DFT results

Cu3AsTe2Se2 [C2, no. 5], +3% [001] uniaxial strain by SevenNet-l3i5 (machine-learned potential) (remark: without LO-TO splitting) => maximum zone-center phonon frequency (no LO-TO splitting) 195 cm-1
CoAuIn3 [P3m1], at 6 GPa by optB86b-vdW => DOS near EF (about ±0.2 eV) 0.335 states/eV per atom
MgLa2Y [P4mm], +0.8% biaxial strain in the (001) plane by DFT (r2SCAN) => cell parameter a 3.809 Å, c-axis lattice parameter 9.086 Å, crystallographic density Dx 4.925 g/cc, mean NN distance 3.425 Å, distance from yttrium to the closest atom in its first coordination shell 3.289 Å, distance from Y to its farthest first-shell neighbor 3.809 Å
MnFe3 intermetallic [Pm-3m, no. 221] by r2SCAN+SOC => DOS near EF (about ±0.2 eV) 0.651 states/eV per atom, largest single-site spin moment (m_max) 3.592 μB, maximum magnitude of the site-projected orbital moment 0.043 μB
iridium boride Ir2B3 [P6_3/mmc, no. 194] by PET-OMAD-S (machine-learned potential) => average volume per atom 9.9 Å^3/atom
cinnabar (HgS) [P3221], -0.75% uniaxial strain along [0001] by r2SCAN+D3(BJ) => strain energy 0.175 meV/atom, longitudinal stress in uniaxial tension (+) or compression (−) -0.285 GPa
ordered Ba1.5Sr0.5Ag2S3 [Cm, no. 8] by PET-OMAD-S (machine-learned potential) (remark: without LO-TO splitting) => maximum zone-center phonon frequency (no LO-TO splitting) 265 cm-1
lead cadmium tin sulfide Pb3CdSnS5 [R3m, no. 160], [0001] axis strained by +1%, remaining dimensions unchanged by RS-DDH => computed band-gap energy 0.66 eV
CuPbSeTe [Pmc2_1, no. 26], in the SnPbSeTe lattice by rVV10 => mean NN distance 2.581 Å, mean bond length between the Cu site and its 5 nearest neighbours 2.980 Å
ordered W2Al0.25Ga0.75 [Immm, no. 71] by DFT (PBEsol) => formation energy 0.10 eV per atom
ordered ZnGe0.5Si0.5N2 [I-42m, no. 121], -2% [001] uniaxial strain by optB86b-vdW => strain energy 2.677 meV/atom, longitudinal stress in uniaxial tension (+) or compression (−) -3.792 GPa
ordered Rb0.5Na0.5SnCl3 [R3, no. 146], in the KNaSn2Cl6 lattice by AM05 => computed smallest direct gap 3.079 eV
chalcopyrite CuAlS2, +1% [001] uniaxial strain by DFT (PBEsol) => strain energy 0.357 meV/atom, longitudinal stress in uniaxial tension (+) or compression (−) 0.641 GPa
Al3As2Sb [P3m1, no. 156], (0001) in-plane biaxial strain of -1% by MS2 => strain energy 2.438 meV/atom, average of the two in-plane principal stresses (tension taken as positive) -1.552 GPa
Cd4Co intermetallic [I4/m, no. 87] by SevenNet-l3i5 (machine-learned potential) => softest optical mode frequency at q = 0 (negative if unstable) 59.42 cm-1
SbAlF6 [R-3] by vdW-DF2 => computed band-gap energy 4.61 eV
AlB2P2Sb [P3m1, no. 156], in the GaB2P2Sb lattice by DFT (PBEsol) (remark: without LO-TO splitting) => maximum zone-center phonon frequency (no LO-TO splitting) 717 cm-1
CaScCu2Ge2 [P-3m1] by DFT (PBEsol) => softest optical mode frequency at q = 0 (negative if unstable) 50.49 cm-1
CaAg3Ga2 [Cmmm], -2% biaxial strain in the (001) plane by DFT (PBEsol) => softest optical mode frequency at q = 0 (negative if unstable) 44.20 cm-1
ordered Na0.5Li1.5SrS2 [Cm, no. 8], in the NaLi3Sr2Se4 lattice by DFT (r2SCAN) => softest optical mode frequency at q = 0 (negative if unstable) 66.10 cm-1, average ε∞ 3.750, directionally averaged long-wavelength refractive index 1.937
In2B3AsBi4 [R3m, no. 160] by DFT-LDA => average volume per atom 23.2 Å^3/atom
hafnium selenide HfSe2 [R-3m, no. 166], (0001) in-plane biaxial strain of +1.5% by HSE06+D3 => computed smallest direct gap 2.273 eV, strain energy 4.708 meV/atom, average of the two in-plane principal stresses (tension taken as positive) 1.955 GPa; vs experiment: unstrained HfSe2 (1T, P-3m1): smallest direct gap 2.02 eV (reflectivity)
CaAg4P2 [Cmmm], at 10 GPa by MACE-MPA-0 (machine-learned potential) (remark: without LO-TO splitting) => maximum zone-center phonon frequency (no LO-TO splitting) 464 cm-1
NiCuGa intermetallic [Amm2, no. 38] by hybrid DFT (HSE06) => computed band-gap energy 0.00 eV